{"compound": "D019 Ti3Sn", "space_group": "P63/mmc", "system": "(0001) surface, 7.1 Å film", "method": "AM05", "work function Φ [eV]": 3.82}
{"compound": "cubic In", "space_group": "I-43d, #220", "system": "(001) slab, slab thickness = 5.6 Å", "method": "DFT-r2SCAN", "remark": "doubtful", "work function Φ [eV]": 3.98, "experiment": "In (I4/mmm): work function 4.12 eV"}
{"compound": "monoclinic Al6Cu", "space_group": "C2/m, #12", "system": "(100) slab, slab thickness = 5.6 Å", "method": "DFT (LDA)", "work function Φ [eV]": 4.36}
{"compound": "Cu3Sn", "space_group": "P63/mmc", "system": "(0001) surface, 10.8 Å film", "method": "r²SCAN+D3(BJ)", "work function Φ [eV]": 4.65}
{"compound": "hexagonal AlSrSi", "space_group": "P-6m2, #187", "system": "(11-20) slab, slab thickness = 8.5 Å", "method": "WC", "work function Φ [eV]": 3.69}
{"compound": "CoRe3", "system": "(10-10) film, ≈9 Å thick, Re → Mo substitution at the outermost Re sites", "method": "DFT (LDA)", "work function Φ [eV]": 4.52}
{"compound": "monoclinic PdTa2S6", "space_group": "C2/m, #12", "system": "sheet, 2-layer", "method": "PBE+D3(BJ)", "work function Φ [eV]": 5.46}
{"compound": "rhombohedral BiNaAsBr", "space_group": "R3m, #160", "system": "sheet, 2-layer", "method": "HSEsol", "remark": "doubtful: the step to a band edge, which was taken from another method's bands, may not hold here", "work function Φ [eV]": 3.29}
{"compound": "fcc Pt", "system": "(110) slab, slab thickness = 4.2 Å", "method": "DFT-PBEsol", "work function Φ [eV]": 5.44, "experiment": "work function 5.5 eV (single crystal, (110) face)"}
{"compound": "W2MoGeSi5", "space_group": "Cm", "system": "(010) surface, 9.1 Å film", "method": "DFT-PBE", "work function Φ [eV]": 4.33}
{"compound": "AlIr", "system": "(110) film, ca. 11 Å thick", "method": "DFT-PBEsol", "work function Φ [eV]": 5.14}
{"compound": "YCl", "space_group": "R-3m", "system": "sheet, 3 layers", "method": "DFT (LDA)", "work function Φ [eV]": 5.05}